Simulation summary

Stillinger-Weber (force field) predicts that HgZnSSe (R3m) (-2.4% axial strain in the [0001] direction) has a frequency of the lowest Γ-point optical mode (negative values denote imaginary frequencies) of 74.96 cm^-1. PET-OMat-S (machine-learned potential) gives Sr₂ZrVO₆ (P4/mmm) ((001)-plane biaxial strain: +1.5%) a total energy per atom referenced to zero strain of 5.877 meV per atom and a ⟨σ∥⟩ (tension positive) of 4.520 GPa. PET-OMat-S (machine-learned potential) predicts that 2H-silicon carbide (+1.5% biaxial strain in (0001), no Poisson relaxation) (remark: without LO-TO splitting) has a top zone-centre optical mode of 790 cm^-1. Experimentally, unstrained SiC (3C (zinc blende), F-43m) has a highest zone-centre phonon of 797.5 cm⁻¹ (292 K, FTIR reflectance). PET-OMat-S (machine-learned potential) predicts that wolframite-type scandium tantalate (-1.5% axial strain in the [100] direction) has a mean atomic volume of 11.9 Å³/atom. rev-vdW-DF2 gives Ga₄TeSe₂S (Cm) ((001)-plane biaxial strain: +1.2%) a mean atomic volume of 24.5 Å³/atom. DFT-PBEsol predicts that Pd₂In₃ (P-3m1) (remark: doubtful: it includes the strain energy of another functional's geometry) has a ΔEf of -0.49 eV/atom. As measured, it has a formation enthalpy of -285 kJ/mol (at 300 K, by direct drop calorimetry). DFT-PBEsol predicts that HfV (P-6m2) (10 GPa) has a cell length a of 2.939 angstrom, a lattice parameter c of 4.446 angstrom, a mass density of 11.46 g/cm³, a mean distance to the closest neighbouring atom of 2.797 angstrom, a minimum first-shell coordination distance d_min of V of 2.797 angstrom and a longest center-to-vertex distance in the V coordination polyhedron of 2.939 angstrom. DFT-HSE06 predicts that KLaTi₂O₆ (Amm2) ((001)-plane biaxial strain: +1%) has a calculated direct band gap of 3.573 eV.